rVV10 run on Al3 In1 P4 S12 Se4 in P1 finished: reciprocal of the direction-averaged inverse hole effective mass = 0.947 m_e
PBEsol run on La2MoO6 in I-42m, at 3 GPa (remark: doubtful) finished: reciprocal of the direction-averaged inverse hole effective mass = 2.036 m_e
HISS run on C10H6Ga2F4N4 in C2/m (remark: doubtful) finished: reciprocal of the direction-averaged inverse hole effective mass = 2.469 m_e
PBEsol run on cubic pyrochlore Ca₂Ta₂O₇, -1% uniaxial strain along [110] finished: reciprocal of the direction-averaged inverse hole effective mass = 1.606 m_e, strain energy per atom = 1.168 meV/atom, longitudinal stress in uniaxial tension (+) or compression (−) = -2.632 GPa
LDA run on O2 S1 Se1 Te2 in Pm, +1% biaxial strain in the (001) plane finished: reciprocal of the direction-averaged inverse hole effective mass = 0.798 m_e
r2SCAN+D3(BJ) run on C₁₇H₁₀N₅O₈Te₄ in P1̄ (remark: doubtful: the cell isn't fully relaxed) finished: reciprocal of the direction-averaged inverse hole effective mass = 1.146 m_e
r2SCAN run on Al2 N4 Sc1 Y1 in R3m finished: reciprocal of the direction-averaged inverse hole effective mass = 0.482 m_e
AM05 run on Al1 P1 in F4̄3m, on the lattice of AlAs finished: reciprocal of the direction-averaged inverse hole effective mass = 0.313 m_e
r2SCAN run on Ir1 Mn1 Sn1 Ti1 in F4̄3m finished: reciprocal of the direction-averaged inverse hole effective mass = 0.360 m_e, shear modulus (VRH average) = 111.7 GPa, Hill Young's modulus EH = 285.9 GPa, second-order elastic constant C11 = 349.8 GPa, second-order elastic constant C12 = 150.7 GPa
r2SCAN run on ferroelectric LiTaO₃, -1% uniaxial strain along [1-100] finished: reciprocal of the direction-averaged inverse hole effective mass = 2.432 m_e, strain energy per atom = 0.807 meV/atom, longitudinal stress in uniaxial tension (+) or compression (−) = -2.205 GPa
r2SCAN-L run on Al4 C4 Si1 in P6₃mc, at 3 GPa finished: reciprocal of the direction-averaged inverse hole effective mass = 1.119 m_e
optB88-vdW run on Br10 Cs1 P2 Rb3 in Pmm2, at 1.5 GPa finished: reciprocal of the direction-averaged inverse hole effective mass = 1.565 m_e
MS2 run on O5 Sc2 Sr2 in P4/mmm, on the lattice of Sr2Lu2O5 (remark: doubtful) finished: reciprocal of the direction-averaged inverse hole effective mass = 1.247 m_e
MS0 run on Sr4SiGeO8 in Cmmm (remark: doubtful) finished: reciprocal of the direction-averaged inverse hole effective mass = 1.470 m_e
MS0 run on Pb3 S4 Se2 Sn3 in P3m1 (remark: doubtful: the gap is so narrow that the bands may be inverted) finished: reciprocal of the direction-averaged inverse hole effective mass = 0.173 m_e
r2SCAN run on Br2 Hf1 I4 In2 in C2/m, +1.5% biaxial strain in the (100) plane (remark: doubtful) finished: reciprocal of the direction-averaged inverse hole effective mass = 0.831 m_e
r2SCAN+rVV10 run on C₇H₅P in Pc, on the lattice of C7H5As (remark: doubtful) finished: reciprocal of the direction-averaged inverse hole effective mass = 2.834 m_e
SCAN run on Cl4 Ge1 Li2 in I4/mmm, on the lattice of Li2GeBr4 finished: reciprocal of the direction-averaged inverse hole effective mass = 0.294 m_e
r2SCAN+rVV10 run on S3 Zr1 in P2₁/m, -2.25% uniaxial strain along [001], other dimensions held finished: reciprocal of the direction-averaged inverse hole effective mass = 0.716 m_e [experiment: unstrained S3 Zr1 (P21/m): hole mass = 0.49 m_e (along a, nano-ARPES)]
MVS run on RbPbBi in P63mc finished: reciprocal of the direction-averaged inverse hole effective mass = 0.295 m_e
SCAN run on Se2 Te4 W3 in P3m1, -1.6% uniaxial strain along [1-100] finished: reciprocal of the direction-averaged inverse hole effective mass = 0.620 m_e
r2SCAN run on C₂H₆N₄Se₂ in P2₁/c, +1.5% biaxial strain in the (001) plane finished: reciprocal of the direction-averaged inverse hole effective mass = 1.365 m_e
r2SCAN+D3(BJ) run on C₆H₁₈AlCl₃N₂ in Pnma, +2% uniaxial strain along [100] (remark: doubtful) finished: reciprocal of the direction-averaged inverse hole effective mass = 3.087 m_e
HSE06 run on Br2 Fe1 I2 Li1 in C2, -0.75% biaxial strain in the (001) plane finished: reciprocal of the direction-averaged inverse hole effective mass = 2.333 m_e, highest spin magnetic moment among all atomic sites = 3.961 μ_B, strain energy per atom = 0.130 meV/atom, mean in-plane stress (negative in compression) = -0.080 GPa
PBEsol run on Rb2SiAsP in Ima2, on the lattice of K2SiAsP finished: reciprocal of the direction-averaged inverse hole effective mass = 0.647 m_e
rev-vdW-DF2 run on O2 Se1 in P2₁2₁2₁, +2.4% shear strain between [100] and [001] (remark: doubtful) finished: reciprocal of the direction-averaged inverse hole effective mass = 3.733 m_e
r2SCAN+D3(BJ) run on H1 S2 V1 in R3m finished: reciprocal of the direction-averaged inverse hole effective mass = 2.375 m_e, shear modulus (VRH average) = 37.46 GPa, Hill Young's modulus EH = 93.13 GPa, second-order elastic constant C11 = 232.7 GPa, second-order elastic constant C12 = 73.59 GPa
PBEsol run on As4 S8 Si1 in F4̄3m, at 4.5 GPa finished: reciprocal of the direction-averaged inverse hole effective mass = 0.537 m_e, median photon energy hν for optical transitions = 3.658 eV
mBJ run on Hg3 I3 P1 in Pm finished: reciprocal of the direction-averaged inverse hole effective mass = 0.591 m_e
r2SCAN run on In1 O6 Sc3 in R3 (remark: doubtful) finished: reciprocal of the direction-averaged inverse hole effective mass = 2.368 m_e
MVS run on C₂₀H₁₂Cl₂N₄O₄ in Cc finished: reciprocal of the direction-averaged inverse hole effective mass = 6.031 m_e
PBEsol run on Mg1 O8 P2 Sn1 in C2/m (remark: doubtful) finished: reciprocal of the direction-averaged inverse hole effective mass = 1.972 m_e